Computed values

KLaTi2O6 (Amm2), on the lattice of KLaZr2O6; SCAN; calculated direct band gap: 3.314 eV
TeSe₂ (P3̄m1); HSE06+D3(BJ) (remark: doubtful: the gap is so narrow that the bands may be crossed or inverted); calculated direct band gap: 0.093 eV
C₁₀H₄N₂S₂ (P1̄), 4 GPa; HSE06+D3(BJ); calculated direct band gap: 2.574 eV; reciprocal of the direction-averaged inverse hole effective mass: 1.169 m_0
AsSe2 (C2/m); ωB97X; calculated direct band gap: 5.753 eV
In₄CdP₄S (R3m); DFT-HSE06; calculated direct band gap: 1.338 eV
lead metastannate (R3̄), 10 GPa; DFT-HSE06; calculated direct band gap: 3.888 eV; reciprocal of the direction-averaged inverse hole effective mass: 1.091 m_0 [measured: PbSnO3 (Fd-3m) at ambient pressure: band gap 2.8 eV (powder, UV-vis diffuse reflectance)]
15R-zinc sulphide; M06-SX; calculated direct band gap: 3.458 eV [measured: ZnS (sphalerite, F-43m): band gap 3.7 eV (0 K)]
BZO (I4/mcm); DFT-HSE06; calculated direct band gap: 4.747 eV [measured: BaZrO3 (cubic perovskite, Pm-3m): smallest direct gap 4.89 eV (UV-visible transmittance)]
KHBr₂ (I4/mcm), +4.5% [001]/[100] shear strain; BEEF-vdW; calculated direct band gap: 4.549 eV
Al₇As₄Sb₃ (R3); rVV10; calculated direct band gap: 1.197 eV
BiHgBaNa (F4̄3m), biaxial ε∥ = +0.5%, (111) plane; SCAN0; calculated direct band gap: 1.746 eV
monoclinic aluminium niobate (C2/m), ε_[010] = +0.8%, uniaxial; PBE0@PBE; calculated direct band gap: 6.468 eV
Pb₄Cd₂Se₃S₃ (P1); optB86b-vdW; calculated direct band gap: 1.242 eV
BiAuCs₂ (Cmcm); DFT-HSE06; calculated direct band gap: 1.296 eV; reciprocal of the direction-averaged inverse hole effective mass: 1.357 m_0
YCaPTe (R3m), same cell size and shape as CaLaPTe; DFT-HSE06; calculated direct band gap: 2.437 eV
C₆H₄ClNO₂ (P1̄), 1.5 GPa; r²SCAN+D3(BJ); calculated direct band gap: 3.625 eV
zincblende aluminum nitride, 12 GPa; GW (G0W0@HSE06); calculated direct band gap: 7.038 eV [measured: AlN (F-43m): smallest direct gap 5.93 eV (film, spectroscopic ellipsometry)]
C₅H₈O₃S₂ (P2₁/c), 1 GPa; HSE06+D3; calculated direct band gap: 4.136 eV
AlHg₂RbTe₄ (I222); DSH; calculated direct band gap: 2.239 eV
AgPS (Pnma), 0.5 GPa; DFT-HSE06; calculated direct band gap: 1.052 eV
Mg4CdZnS6 (P2/m), at 2 GPa; TASK; calculated direct band gap: 3.283 eV
sillenite-type TiBi₁₂O₂₀; DFT-HSE06; calculated direct band gap: 4.032 eV
Mg3Cd3S4Se2 (P3m1), -3% biaxial strain in the (0001) plane; DFT-r2SCAN; calculated direct band gap: 1.714 eV
anhydrous phase B (Mg₁₄Si₅O₂₄), +2% biaxial strain in (001), no Poisson relaxation; DFT-HSE06; calculated direct band gap: 6.378 eV; energy relative to the unstrained structure: 9.080 meV/atom; mean in-plane normal stress in the tension-positive convention: 7.129 GPa
CO2 (C2/c), at 1.5 GPa; HSE06+D3(BJ); calculated direct band gap: 8.417 eV
PdBi₂BaO₅ (P4/mbm); DFT-HSE06; calculated direct band gap: 2.781 eV; median energy of optical transitions: 6.395 eV
zinc orthovanadate (R3̄m), biaxial ε∥ = +1%, (0001) plane; RS-DDH; calculated direct band gap: 5.315 eV [measured: unstrained Zn3V2O8 (Cmce): band gap 2.96 eV (powder, UV-vis absorption edge with integrating sphere)]
GaCaAsO (P6₃mc), +2.25% [0001]/[11̄00] shear strain; PBEsol+D3(BJ); calculated direct band gap: 1.569 eV
Ga4AlBP4Sb2 (Cm); vdW-DF3-opt1; calculated direct band gap: 0.779 eV
Mg2HgZnS4 (Cm), -3% biaxial strain in the (010) plane; DD-RSH-CAM; calculated direct band gap: 3.071 eV; median energy of optical transitions: 8.082 eV
Mg₃BeS₂Se₂ (R3m); evGW@r²SCAN; calculated direct band gap: 5.035 eV
scheelite strontium tungstate (I4₁/a), biaxial ε∥ = -3.6%, (110) plane; DFT-r2SCAN; calculated direct band gap: 4.655 eV